Cd4BeSe5 (space group I-4) by r²SCAN+rVV10 → lattice thermal conductivity along the a axis at 300 K from the Boltzmann transport equation with r2SCAN 4.14 W/mK, lattice thermal conductivity along the b axis at 300 K (BTE, r2SCAN) 4.14 W/mK, r2SCAN BTE lattice thermal conductivity along c at 300 K 3.33 W/mK, phonon MFP at 50% of cumulative κL at 300 K from the Boltzmann transport equation with r2SCAN 166.2 nm, r2SCAN-BTE orientationally averaged lattice thermal conductivity at 300 K in the isotopically pure limit 3.91 W/mK, 4ph scattering rate Γ_4ph normalised by the total rate for heat-carrying modes at 300 K (BTE with r2SCAN force constants) 17.6 %
MgHgSn₂P₄ (magnesium mercury tin phosphide) (space group I4̄, #82) by r²SCAN+rVV10 → lattice thermal conductivity along the a axis at 300 K from the Boltzmann transport equation with r2SCAN 4.81 W/mK, lattice thermal conductivity along the b axis at 300 K (BTE, r2SCAN) 4.81 W/mK, r2SCAN BTE lattice thermal conductivity along c at 300 K 3.84 W/mK, phonon MFP at 50% of cumulative κL at 300 K from the Boltzmann transport equation with r2SCAN 125.8 nm, r2SCAN-BTE orientationally averaged lattice thermal conductivity at 300 K in the isotopically pure limit 4.61 W/mK, four-phonon contribution to the total scattering rate of heat-carrying phonons at 300 K (dispersion-corrected r2SCAN) 21 %
ScSbO4 (space group P2/c) by r2SCAN → lattice thermal conductivity along the a axis at 300 K from the Boltzmann transport equation with r2SCAN 15.00 W/mK, lattice thermal conductivity along the b axis at 300 K (BTE, r2SCAN) 14.56 W/mK, r2SCAN BTE lattice thermal conductivity along c at 300 K 18.04 W/mK, phonon MFP at 50% of cumulative κL at 300 K from the Boltzmann transport equation with r2SCAN 58.8 nm, r2SCAN-BTE orientationally averaged lattice thermal conductivity at 300 K in the isotopically pure limit 15.93 W/mK, 4ph scattering rate Γ_4ph normalised by the total rate for heat-carrying modes at 300 K (BTE with r2SCAN force constants) 2.3 %
BaBi₂O₆ (barium bismuth oxide) (space group P3̄1m, #162) by r2SCAN → lattice thermal conductivity along the a axis at 300 K from the Boltzmann transport equation with r2SCAN 4.95 W/mK, lattice thermal conductivity along the b axis at 300 K (BTE, r2SCAN) 4.95 W/mK, r2SCAN BTE lattice thermal conductivity along c at 300 K 2.60 W/mK, phonon MFP at 50% of cumulative κL at 300 K from the Boltzmann transport equation with r2SCAN 21.8 nm, r2SCAN-BTE orientationally averaged lattice thermal conductivity at 300 K in the isotopically pure limit 4.17 W/mK, 4ph scattering rate Γ_4ph normalised by the total rate for heat-carrying modes at 300 K (BTE with r2SCAN force constants) 6.5 %
Sb₂OSe₂ (space group C2/m, #12) by r²SCAN+rVV10 → lattice thermal conductivity along the a axis at 300 K from the Boltzmann transport equation with r2SCAN 0.90 W/mK, lattice thermal conductivity along the b axis at 300 K (BTE, r2SCAN) 4.56 W/mK, r2SCAN BTE lattice thermal conductivity along c at 300 K 1.04 W/mK, phonon MFP at 50% of cumulative κL at 300 K from the Boltzmann transport equation with r2SCAN 14.4 nm, r2SCAN-BTE orientationally averaged lattice thermal conductivity at 300 K in the isotopically pure limit 2.16 W/mK, 4ph scattering rate Γ_4ph normalised by the total rate for heat-carrying modes at 300 K (BTE with r2SCAN force constants) 11.9 %
Tm₃YO₆ (thulium yttrium oxide) (space group Ibca, #73) by r2SCAN → lattice thermal conductivity along the a axis at 300 K from the Boltzmann transport equation with r2SCAN 12.39 W/mK, lattice thermal conductivity along the b axis at 300 K (BTE, r2SCAN) 12.23 W/mK, r2SCAN BTE lattice thermal conductivity along c at 300 K 12.18 W/mK, phonon MFP at 50% of cumulative κL at 300 K from the Boltzmann transport equation with r2SCAN 140.3 nm, r2SCAN-BTE orientationally averaged lattice thermal conductivity at 300 K in the isotopically pure limit 12.27 W/mK, 4ph scattering rate Γ_4ph normalised by the total rate for heat-carrying modes at 300 K (BTE with r2SCAN force constants) 2.0 %
AgCdInS₃ (silver cadmium indium sulfide) (space group Cm, #8) by r²SCAN+rVV10 → lattice thermal conductivity along the a axis at 300 K from the Boltzmann transport equation with r2SCAN 0.95 W/mK, lattice thermal conductivity along the b axis at 300 K (BTE, r2SCAN) 1.50 W/mK, r2SCAN BTE lattice thermal conductivity along c at 300 K 0.87 W/mK, phonon MFP at 50% of cumulative κL at 300 K from the Boltzmann transport equation with r2SCAN 9.2 nm, r2SCAN-BTE orientationally averaged lattice thermal conductivity at 300 K in the isotopically pure limit 1.11 W/mK, 4ph scattering rate Γ_4ph normalised by the total rate for heat-carrying modes at 300 K (BTE with r2SCAN force constants) 42.0 %
ZrSnO₄ (zirconium tin oxide) (space group Pc, #7) by r2SCAN → lattice thermal conductivity along the a axis at 300 K from the Boltzmann transport equation with r2SCAN 8.60 W/mK, lattice thermal conductivity along the b axis at 300 K (BTE, r2SCAN) 8.94 W/mK, r2SCAN BTE lattice thermal conductivity along c at 300 K 6.24 W/mK, phonon MFP at 50% of cumulative κL at 300 K from the Boltzmann transport equation with r2SCAN 38.8 nm, r2SCAN-BTE orientationally averaged lattice thermal conductivity at 300 K in the isotopically pure limit 8.00 W/mK, 4ph scattering rate Γ_4ph normalised by the total rate for heat-carrying modes at 300 K (BTE with r2SCAN force constants) 3.4 %
LiLu₂AgMg₈S₁₂ (space group Pm, #6) by r2SCAN → lattice thermal conductivity along the a axis at 300 K from the Boltzmann transport equation with r2SCAN 1.17 W/mK, lattice thermal conductivity along the b axis at 300 K (BTE, r2SCAN) 1.62 W/mK, r2SCAN BTE lattice thermal conductivity along c at 300 K 0.69 W/mK, phonon MFP at 50% of cumulative κL at 300 K from the Boltzmann transport equation with r2SCAN 1.9 nm, r2SCAN-BTE orientationally averaged lattice thermal conductivity at 300 K in the isotopically pure limit 1.17 W/mK, 4ph scattering rate Γ_4ph normalised by the total rate for heat-carrying modes at 300 K (BTE with r2SCAN force constants) 27.0 %
Bi₆TeO₁₂ (space group P1̄, #2) by r2SCAN → lattice thermal conductivity along the a axis at 300 K from the Boltzmann transport equation with r2SCAN 1.10 W/mK, lattice thermal conductivity along the b axis at 300 K (BTE, r2SCAN) 1.36 W/mK, r2SCAN BTE lattice thermal conductivity along c at 300 K 1.22 W/mK, phonon MFP at 50% of cumulative κL at 300 K from the Boltzmann transport equation with r2SCAN 8.5 nm, r2SCAN-BTE orientationally averaged lattice thermal conductivity at 300 K in the isotopically pure limit 1.26 W/mK, 4ph scattering rate Γ_4ph normalised by the total rate for heat-carrying modes at 300 K (BTE with r2SCAN force constants) 14.0 %
CsDySb₂Te₅ (space group Pnma, #62) by r²SCAN+rVV10 → lattice thermal conductivity along the a axis at 300 K from the Boltzmann transport equation with r2SCAN 0.55 W/mK, lattice thermal conductivity along the b axis at 300 K (BTE, r2SCAN) 1.04 W/mK, r2SCAN BTE lattice thermal conductivity along c at 300 K 0.33 W/mK, phonon MFP at 50% of cumulative κL at 300 K from the Boltzmann transport equation with r2SCAN 15.8 nm, r2SCAN-BTE orientationally averaged lattice thermal conductivity at 300 K in the isotopically pure limit 0.64 W/mK, 4ph scattering rate Γ_4ph normalised by the total rate for heat-carrying modes at 300 K (BTE with r2SCAN force constants) 10.0 %
ordered Ge₀.₅Si₀.₅ (space group R3̄m, #166) by r2SCAN → lattice thermal conductivity along the a axis at 300 K from the Boltzmann transport equation with r2SCAN 91.45 W/mK, lattice thermal conductivity along the b axis at 300 K (BTE, r2SCAN) 91.45 W/mK, r2SCAN BTE lattice thermal conductivity along c at 300 K 81.32 W/mK, phonon MFP at 50% of cumulative κL at 300 K from the Boltzmann transport equation with r2SCAN 1080.0 nm, r2SCAN-BTE orientationally averaged lattice thermal conductivity at 300 K in the isotopically pure limit 103.48 W/mK, 4ph scattering rate Γ_4ph normalised by the total rate for heat-carrying modes at 300 K (BTE with r2SCAN force constants) 6.8 %
KInSb₃P (space group P2₁/m, #11) by r2SCAN → lattice thermal conductivity along the a axis at 300 K from the Boltzmann transport equation with r2SCAN 1.81 W/mK, lattice thermal conductivity along the b axis at 300 K (BTE, r2SCAN) 4.30 W/mK, r2SCAN BTE lattice thermal conductivity along c at 300 K 0.97 W/mK, phonon MFP at 50% of cumulative κL at 300 K from the Boltzmann transport equation with r2SCAN 25.4 nm, r2SCAN-BTE orientationally averaged lattice thermal conductivity at 300 K in the isotopically pure limit 2.37 W/mK, 4ph scattering rate Γ_4ph normalised by the total rate for heat-carrying modes at 300 K (BTE with r2SCAN force constants) 11.3 %
KAl₃SnP₄ (potassium aluminum tin phosphide) (space group P3m1, #156) by r²SCAN+rVV10 → lattice thermal conductivity along the a axis at 300 K from the Boltzmann transport equation with r2SCAN 15.70 W/mK, lattice thermal conductivity along the b axis at 300 K (BTE, r2SCAN) 15.70 W/mK, r2SCAN BTE lattice thermal conductivity along c at 300 K 1.53 W/mK, phonon MFP at 50% of cumulative κL at 300 K from the Boltzmann transport equation with r2SCAN 32.0 nm, r2SCAN-BTE orientationally averaged lattice thermal conductivity at 300 K in the isotopically pure limit 11.25 W/mK, 4ph scattering rate Γ_4ph normalised by the total rate for heat-carrying modes at 300 K (BTE with r2SCAN force constants) 9.3 %
Rb₃Ba₄AgHf₂Zr₂Nb₄O₂₄ (space group Cmm2, #35) by r2SCAN → lattice thermal conductivity along the a axis at 300 K from the Boltzmann transport equation with r2SCAN 2.68 W/mK, lattice thermal conductivity along the b axis at 300 K (BTE, r2SCAN) 2.66 W/mK, r2SCAN BTE lattice thermal conductivity along c at 300 K 3.01 W/mK, phonon MFP at 50% of cumulative κL at 300 K from the Boltzmann transport equation with r2SCAN 4.3 nm, r2SCAN-BTE orientationally averaged lattice thermal conductivity at 300 K in the isotopically pure limit 2.79 W/mK, 4ph scattering rate Γ_4ph normalised by the total rate for heat-carrying modes at 300 K (BTE with r2SCAN force constants) 14.8 %
Ge₃TeSe₂ (space group P3m1, #156) by r²SCAN+rVV10 → lattice thermal conductivity along the a axis at 300 K from the Boltzmann transport equation with r2SCAN 2.55 W/mK, lattice thermal conductivity along the b axis at 300 K (BTE, r2SCAN) 2.55 W/mK, r2SCAN BTE lattice thermal conductivity along c at 300 K 1.23 W/mK, phonon MFP at 50% of cumulative κL at 300 K from the Boltzmann transport equation with r2SCAN 7.9 nm, r2SCAN-BTE orientationally averaged lattice thermal conductivity at 300 K in the isotopically pure limit 2.14 W/mK, 4ph scattering rate Γ_4ph normalised by the total rate for heat-carrying modes at 300 K (BTE with r2SCAN force constants) 10.4 %
IrBO3 (space group P63/m) by r2SCAN → lattice thermal conductivity along the a axis at 300 K from the Boltzmann transport equation with r2SCAN 18.23 W/mK, lattice thermal conductivity along the b axis at 300 K (BTE, r2SCAN) 18.23 W/mK, r2SCAN BTE lattice thermal conductivity along c at 300 K 71.46 W/mK, phonon MFP at 50% of cumulative κL at 300 K from the Boltzmann transport equation with r2SCAN 75.1 nm, r2SCAN-BTE orientationally averaged lattice thermal conductivity at 300 K in the isotopically pure limit 36.72 W/mK, 4ph scattering rate Γ_4ph normalised by the total rate for heat-carrying modes at 300 K (BTE with r2SCAN force constants) 7.4 %
Cd4TeSe3 (space group Pmm2) by r²SCAN+rVV10 → lattice thermal conductivity along the a axis at 300 K from the Boltzmann transport equation with r2SCAN 3.89 W/mK, lattice thermal conductivity along the b axis at 300 K (BTE, r2SCAN) 3.48 W/mK, r2SCAN BTE lattice thermal conductivity along c at 300 K 3.91 W/mK, phonon MFP at 50% of cumulative κL at 300 K from the Boltzmann transport equation with r2SCAN 99.0 nm, r2SCAN-BTE orientationally averaged lattice thermal conductivity at 300 K in the isotopically pure limit 3.80 W/mK, 4ph scattering rate Γ_4ph normalised by the total rate for heat-carrying modes at 300 K (BTE with r2SCAN force constants) 31.0 %
Cu2ZnSiTeS3 (space group Cm) by r2SCAN → lattice thermal conductivity along the a axis at 300 K from the Boltzmann transport equation with r2SCAN 6.48 W/mK, lattice thermal conductivity along the b axis at 300 K (BTE, r2SCAN) 5.11 W/mK, r2SCAN BTE lattice thermal conductivity along c at 300 K 5.87 W/mK, phonon MFP at 50% of cumulative κL at 300 K from the Boltzmann transport equation with r2SCAN 137.7 nm, r2SCAN-BTE orientationally averaged lattice thermal conductivity at 300 K in the isotopically pure limit 5.74 W/mK, 4ph scattering rate Γ_4ph normalised by the total rate for heat-carrying modes at 300 K (BTE with r2SCAN force constants) 12.6 %
chalcopyrite BeSnAs2 (space group I-42d) by r2SCAN → lattice thermal conductivity along the a axis at 300 K from the Boltzmann transport equation with r2SCAN 26.69 W/mK, lattice thermal conductivity along the b axis at 300 K (BTE, r2SCAN) 26.69 W/mK, r2SCAN BTE lattice thermal conductivity along c at 300 K 24.05 W/mK, phonon MFP at 50% of cumulative κL at 300 K from the Boltzmann transport equation with r2SCAN 237.0 nm, r2SCAN-BTE orientationally averaged lattice thermal conductivity at 300 K in the isotopically pure limit 27.64 W/mK, 4ph scattering rate Γ_4ph normalised by the total rate for heat-carrying modes at 300 K (BTE with r2SCAN force constants) 7.5 %
LaBi₃Ge₃Se₃S₉ (space group Cc, #9) by r2SCAN → lattice thermal conductivity along the a axis at 300 K from the Boltzmann transport equation with r2SCAN 0.33 W/mK, lattice thermal conductivity along the b axis at 300 K (BTE, r2SCAN) 0.41 W/mK, r2SCAN BTE lattice thermal conductivity along c at 300 K 0.38 W/mK, phonon MFP at 50% of cumulative κL at 300 K from the Boltzmann transport equation with r2SCAN 16.5 nm, r2SCAN-BTE orientationally averaged lattice thermal conductivity at 300 K in the isotopically pure limit 0.37 W/mK, 4ph scattering rate Γ_4ph normalised by the total rate for heat-carrying modes at 300 K (BTE with r2SCAN force constants) 14.5 %
MgBe₂Te₃ (magnesium beryllium telluride) (space group Cc, #9) by r²SCAN+rVV10 → lattice thermal conductivity along the a axis at 300 K from the Boltzmann transport equation with r2SCAN 16.02 W/mK, lattice thermal conductivity along the b axis at 300 K (BTE, r2SCAN) 14.66 W/mK, r2SCAN BTE lattice thermal conductivity along c at 300 K 15.77 W/mK, phonon MFP at 50% of cumulative κL at 300 K from the Boltzmann transport equation with r2SCAN 127.9 nm, r2SCAN-BTE orientationally averaged lattice thermal conductivity at 300 K in the isotopically pure limit 17.57 W/mK, 4ph scattering rate Γ_4ph normalised by the total rate for heat-carrying modes at 300 K (BTE with r2SCAN force constants) 10.0 %
Sc2TeS2 (space group Immm) by r²SCAN+rVV10 → lattice thermal conductivity along the a axis at 300 K from the Boltzmann transport equation with r2SCAN 7.38 W/mK, lattice thermal conductivity along the b axis at 300 K (BTE, r2SCAN) 8.01 W/mK, r2SCAN BTE lattice thermal conductivity along c at 300 K 4.66 W/mK, phonon MFP at 50% of cumulative κL at 300 K from the Boltzmann transport equation with r2SCAN 24.1 nm, r2SCAN-BTE orientationally averaged lattice thermal conductivity at 300 K in the isotopically pure limit 6.76 W/mK, four-phonon contribution to the total scattering rate of heat-carrying phonons at 300 K (dispersion-corrected r2SCAN) 19 %
calcium indate (space group Fd3̄m, #227) by r2SCAN → lattice thermal conductivity along the a axis at 300 K from the Boltzmann transport equation with r2SCAN 14.69 W/mK, lattice thermal conductivity along the b axis at 300 K (BTE, r2SCAN) 14.69 W/mK, r2SCAN BTE lattice thermal conductivity along c at 300 K 14.69 W/mK, phonon MFP at 50% of cumulative κL at 300 K from the Boltzmann transport equation with r2SCAN 145.2 nm, r2SCAN-BTE orientationally averaged lattice thermal conductivity at 300 K in the isotopically pure limit 14.73 W/mK, 4ph scattering rate Γ_4ph normalised by the total rate for heat-carrying modes at 300 K (BTE with r2SCAN force constants) 4.0 %
AgScTe₂ (silver scandium telluride) (space group P4̄2₁m, #113) by r2SCAN → lattice thermal conductivity along the a axis at 300 K from the Boltzmann transport equation with r2SCAN 1.10 W/mK, lattice thermal conductivity along the b axis at 300 K (BTE, r2SCAN) 1.10 W/mK, r2SCAN BTE lattice thermal conductivity along c at 300 K 1.02 W/mK, phonon MFP at 50% of cumulative κL at 300 K from the Boltzmann transport equation with r2SCAN 17.7 nm, r2SCAN-BTE orientationally averaged lattice thermal conductivity at 300 K in the isotopically pure limit 1.08 W/mK, 4ph scattering rate Γ_4ph normalised by the total rate for heat-carrying modes at 300 K (BTE with r2SCAN force constants) 14.4 %
Ba₃Ru₂O₁₀ (barium ruthenium oxide) (space group P1̄, #2) by r2SCAN (remark: without scattering by spins) → lattice thermal conductivity along the a axis at 300 K from the Boltzmann transport equation with r2SCAN 1.27 W/mK, lattice thermal conductivity along the b axis at 300 K (BTE, r2SCAN) 1.46 W/mK, r2SCAN BTE lattice thermal conductivity along c at 300 K 1.43 W/mK, r2SCAN-BTE orientationally averaged lattice thermal conductivity at 300 K in the isotopically pure limit 1.37 W/mK, lattice thermal conductivity along the most conductive direction at 300 K (BTE, r2SCAN) 1.51 W/mK
ordered ZnTe₀.₈S₀.₂ (space group Imm2, #44) by r²SCAN+rVV10 → lattice thermal conductivity along the a axis at 300 K from the Boltzmann transport equation with r2SCAN 10.12 W/mK, lattice thermal conductivity along the b axis at 300 K (BTE, r2SCAN) 7.91 W/mK, r2SCAN BTE lattice thermal conductivity along c at 300 K 9.05 W/mK, phonon MFP at 50% of cumulative κL at 300 K from the Boltzmann transport equation with r2SCAN 190.4 nm, r2SCAN-BTE orientationally averaged lattice thermal conductivity at 300 K in the isotopically pure limit 9.30 W/mK, 4ph scattering rate Γ_4ph normalised by the total rate for heat-carrying modes at 300 K (BTE with r2SCAN force constants) 15.4 %
ordered In₀.₂₅Ga₀.₇₅N (space group Pmn2₁, #31) by r2SCAN → lattice thermal conductivity along the a axis at 300 K from the Boltzmann transport equation with r2SCAN 76.75 W/mK, lattice thermal conductivity along the b axis at 300 K (BTE, r2SCAN) 67.63 W/mK, r2SCAN BTE lattice thermal conductivity along c at 300 K 82.39 W/mK, phonon MFP at 50% of cumulative κL at 300 K from the Boltzmann transport equation with r2SCAN 392.5 nm, r2SCAN-BTE orientationally averaged lattice thermal conductivity at 300 K in the isotopically pure limit 82.77 W/mK, 4ph scattering rate Γ_4ph normalised by the total rate for heat-carrying modes at 300 K (BTE with r2SCAN force constants) 4.0 % [experiment: In0.25Ga0.75N (alloy, P63mc): thermal conductivity 2.8 W/(m K) (film, 608 nm, 295 K, time-domain thermoreflectance)]
AgScV₂Te₄ (silver scandium vanadium telluride) (space group P2/m, #10) by r2SCAN (remark: without scattering by spins) → lattice thermal conductivity along the a axis at 300 K from the Boltzmann transport equation with r2SCAN 0.76 W/mK, lattice thermal conductivity along the b axis at 300 K (BTE, r2SCAN) 1.13 W/mK, r2SCAN BTE lattice thermal conductivity along c at 300 K 0.92 W/mK, r2SCAN-BTE orientationally averaged lattice thermal conductivity at 300 K in the isotopically pure limit 0.94 W/mK, lattice thermal conductivity along the most conductive direction at 300 K (BTE, r2SCAN) 1.13 W/mK
Mg30CdZnO32 (space group P4/mmm) by r2SCAN → lattice thermal conductivity along the a axis at 300 K from the Boltzmann transport equation with r2SCAN 21.59 W/mK, lattice thermal conductivity along the b axis at 300 K (BTE, r2SCAN) 21.59 W/mK, r2SCAN BTE lattice thermal conductivity along c at 300 K 20.50 W/mK, phonon MFP at 50% of cumulative κL at 300 K from the Boltzmann transport equation with r2SCAN 310.5 nm, r2SCAN-BTE orientationally averaged lattice thermal conductivity at 300 K in the isotopically pure limit 22.03 W/mK, 4ph scattering rate Γ_4ph normalised by the total rate for heat-carrying modes at 300 K (BTE with r2SCAN force constants) 3.8 %
Al₂SeO₆ (space group P3̄1m, #162) by r2SCAN → lattice thermal conductivity along the a axis at 300 K from the Boltzmann transport equation with r2SCAN 31.25 W/mK, lattice thermal conductivity along the b axis at 300 K (BTE, r2SCAN) 31.25 W/mK, r2SCAN BTE lattice thermal conductivity along c at 300 K 43.04 W/mK, phonon MFP at 50% of cumulative κL at 300 K from the Boltzmann transport equation with r2SCAN 46.5 nm, r2SCAN-BTE orientationally averaged lattice thermal conductivity at 300 K in the isotopically pure limit 35.99 W/mK, 4ph scattering rate Γ_4ph normalised by the total rate for heat-carrying modes at 300 K (BTE with r2SCAN force constants) 2.1 %
intermetallic TaPtAl (space group Cmcm, #63) by r2SCAN (remark: without scattering by electrons; metallic, and in good metals electrons carry most of the heat; the lattice part leaves out scattering by electrons, so may be too high) → lattice thermal conductivity along the a axis at 300 K from the Boltzmann transport equation with r2SCAN 15.32 W/mK, lattice thermal conductivity along the b axis at 300 K (BTE, r2SCAN) 7.62 W/mK, r2SCAN BTE lattice thermal conductivity along c at 300 K 8.59 W/mK, r2SCAN-BTE orientationally averaged lattice thermal conductivity at 300 K in the isotopically pure limit 10.58 W/mK, lattice thermal conductivity along the most conductive direction at 300 K (BTE, r2SCAN) 15.32 W/mK